We ran r2SCAN+rVV10 on GeSb4S7 (P-3m1) (under biaxial strain of +1.5% in the (0001) plane, other dimensions fixed) and found that its calculated bandgap is 0.50 eV.
When β-Pt3Nb (-1.2% equibiaxial strain in (010)) is calculated with r2SCAN meta-GGA, the calculated bandgap is 0.00 eV.
When AgPd2Sc3 (P4/mmm) is calculated with mBEEF, the calculated bandgap is 0.00 eV.
We ran BLYP on Ir2Zr3Si4 (C2/m) and found that its calculated bandgap is 0.00 eV.
When C16H2Br2F10N4 (P-1) is calculated with DFT-LDA, the calculated bandgap is 2.00 eV.
When WTe2 (P-6m2) (-1.5% equibiaxial strain in (0001)) is calculated with HSE03, the calculated bandgap is 1.20 eV. Experimentally, WTe2 (Pmn21) has a band gap of 0.07 eV (nanostructure, 1 layer, micro-focus laser ARPES at 30-40 K).
When PbRb2Te2 (Ibam) is calculated with LAK, the calculated bandgap is 1.71 eV.
We ran LDA+SOC on ZnNi4U (F-43m) (+2.4% equibiaxial strain in (001)) and found that its calculated bandgap is 0.00 eV.
When L12-ordered CuAu3 (+2% equibiaxial strain in (111)) is calculated with HSE06 hybrid DFT, the calculated bandgap is 0.00 eV. In experiments on unstrained CuAu3 (ordered L1_2, Pm-3m), the band gap is 0 eV (metallic, no gap).
We ran GW (G0W0@r2SCAN) on Zn3PbSe3Te (Imm2) (in the CdZn3Se3Te lattice) and found that its calculated bandgap is 0.93 eV.
We ran HSE12s on HgSbAs (R3m) and found that its calculated bandgap is 0.00 eV.
We ran r2SCAN meta-GGA on PbSi4O9 (C2) and found that its calculated bandgap is 3.81 eV.
We ran HSE06+D3 on Al2Ga6Se5S3 (P3m1) (at 1 GPa) and found that its calculated bandgap is 1.73 eV.
When GaN (R3m) (in the AlN lattice) is calculated with HSE06 hybrid DFT, the calculated bandgap is 3.78 eV. When unstrained GaN (2H, P63mc) is measured, the band gap is 3.4 eV.
We ran WC on RhV (Cmmm) (-2% equibiaxial strain in (001)) and found that its calculated bandgap is 0.00 eV.
We ran evGW0@PBEsol on SnNa2BrI3 (I4mm) and found that its calculated bandgap is 1.82 eV.
We ran HSE06 hybrid DFT on KCN (R3m) (at 20 GPa) and found that its calculated bandgap is 5.61 eV.
When TlCs2Cl3 (Immm) (in the Cs2TlBr3 lattice) is calculated with mTASK, the calculated bandgap is 6.61 eV.
We ran r2SCAN+rVV10 on InGeTe3 (P-31m) (+1% equibiaxial strain in (0001)) and found that its calculated bandgap is 0.66 eV.
We ran DFT (PBEsol) on Pd6InSb (P4/mmm) and found that its calculated bandgap is 0.00 eV.
We ran B1WC on C8H12S4 (P-1) and found that its calculated bandgap is 2.79 eV.
We ran AM05 on Ge6Si5C3 (Cm) (+2% [001] uniaxial strain, lateral dimensions fixed) and found that its calculated bandgap is 0.00 eV.
We ran TASK on CH4N2Te (P21212) (at 0.5 GPa) and found that its calculated bandgap is 2.88 eV.
We ran HSE06+D3 on BaBi2O4 (R-3m) and found that its calculated bandgap is 3.29 eV.